First-principles data

With GGA-PBEsol, we obtain for triclinic HfZr5RuS [P1] a heat of formation of -0.49 eV atom⁻¹.
Calculations on rhombohedral WPt5 [R32] with PET-MAD-S 1.6 (machine-learned potential) yield a heat of formation of -0.17 eV atom⁻¹.
With r2SCAN meta-GGA, we obtain for Ag2C2N2TeS [Pmn21] a heat of formation of 0.27 eV atom⁻¹.
Calculations on hexagonal SrTa4O11 [P6322] with HSE06 hybrid DFT yield a heat of formation of -3.06 eV atom⁻¹.
With r²SCAN+rVV10, we obtain for tetragonal ScSbSe [P4/nmm] a heat of formation of -1.27 eV atom⁻¹.
With r²SCAN+SOC, we obtain for Au3Al3Se5S [Cm] a heat of formation of -0.65 eV atom⁻¹.
Calculations on trigonal ZrTi2Pt9 [P-3m1] with r2SCAN meta-GGA yield a heat of formation of -0.98 eV atom⁻¹.
Calculations on orthorhombic Pb4SnTe5 [Immm] with DFT-LDA (remark: doubtful: it includes the strain energy of another functional's geometry) yield a heat of formation of -0.36 eV atom⁻¹.
Calculations on triclinic ordered Mg0.8Zn0.2S0.2Te0.8 [P1] with GGA-PBEsol yield a heat of formation of -0.82 eV atom⁻¹.
With r²SCAN+SOC, we obtain for tetragonal Ti4MoC4 [I4/m] a heat of formation of -0.86 eV atom⁻¹.
Calculations on hexagonal NbIrIn [P-62m] with MS1 (remark: doubtful: it includes the strain energy of another functional's geometry) yield a heat of formation of -0.31 eV atom⁻¹.
With r²SCAN+D3(BJ), we obtain for rhombohedral CsLaTe2 [R-3m] (remark: doubtful: it includes the strain energy of another functional's geometry) a heat of formation of -1.76 eV atom⁻¹.
With MACE-MPA-0 (machine-learned potential), we obtain for tetragonal SrHfO3 [I4/mcm] a heat of formation of -3.55 eV atom⁻¹. Measurements on SrHfO3 (Pnma) find a formation enthalpy of -1784 kJ/mol (298 K, Kubaschewski's thermochemical tables).
With r2SCAN meta-GGA, we obtain for monoclinic ordered SrPbSi0.25Ge0.75 [Pm] a heat of formation of -0.39 eV atom⁻¹.
With PET-OMat-S (machine-learned potential), we obtain for monoclinic ordered In0.6Ga0.4P0.6Sb0.4 [Cm] a heat of formation of -0.18 eV atom⁻¹.
Calculations on Bi4STe5 [Cm] with DFT-LDA (remark: doubtful: it includes the strain energy of another functional's geometry) yield a heat of formation of -0.21 eV atom⁻¹.
With TM, we obtain for trigonal SrMgPt2Si2 [P-3m1] (remark: doubtful: it includes the strain energy of another functional's geometry) a heat of formation of -0.80 eV atom⁻¹.
Calculations on La2Lu2Co2Sn5 [Cm] with BLYP (remark: doubtful: it includes the strain energy of another functional's geometry) yield a heat of formation of -0.32 eV atom⁻¹.
With r²SCAN+SOC, we obtain for hexagonal Zr5Ge3N [P63/mcm] a heat of formation of -1.19 eV atom⁻¹.
With GGA-PBEsol, we obtain for tetragonal V5W4Ru [P4/mmm] a heat of formation of -0.15 eV atom⁻¹.
Calculations on CoNiRu2Cu3 [Imm2] with GGA-PBEsol yield a heat of formation of 0.22 eV atom⁻¹.
Calculations on tetragonal Sr2SnO4 [P42/ncm] with HSE06 hybrid DFT (remark: doubtful: it includes the strain energy of another functional's geometry) yield a heat of formation of -2.48 eV atom⁻¹.
Calculations on Hf3Pd2CuZn3 [P-62m] with GGA-PBEsol yield a heat of formation of -0.47 eV atom⁻¹.
Calculations on B4P3N [Imm2] with MACE-MPA-0 (machine-learned potential) (remark: doubtful: it includes the strain energy of another functional's geometry) yield a heat of formation of -0.11 eV atom⁻¹.
With GGA-PBEsol, we obtain for orthorhombic ordered LaPd2Zn0.5Hg1.5 [C222] a heat of formation of -0.53 eV atom⁻¹.
With OFR2, we obtain for orthorhombic YLuO3 [Pnma] (remark: doubtful: it includes the strain energy of another functional's geometry) a heat of formation of -3.61 eV atom⁻¹.
With DFT-LDA, we obtain for tetragonal Ti5ZnSb2 [I4/mcm] (remark: doubtful: it includes the strain energy of another functional's geometry) a heat of formation of -0.48 eV atom⁻¹.
With HSE06 hybrid DFT, we obtain for Zr4AgZn [P4/mmm] (remark: doubtful: it includes the strain energy of another functional's geometry) a heat of formation of -0.16 eV atom⁻¹.
With r2SCAN meta-GGA, we obtain for monoclinic Cd2Zn4S2Te3Se [C2] a heat of formation of -0.52 eV atom⁻¹.
With r²SCAN+rVV10, we obtain for In3GaSe4 [P3m1] (remark: doubtful: it includes the strain energy of another functional's geometry) a heat of formation of -0.64 eV atom⁻¹.
With GGA-PBEsol, we obtain for orthorhombic CaCu2Pd2Zn2 [Imm2] a heat of formation of -0.36 eV atom⁻¹.
With GGA-PBEsol, we obtain for LaOBr [P4/nmm] a heat of formation of -3.13 eV atom⁻¹.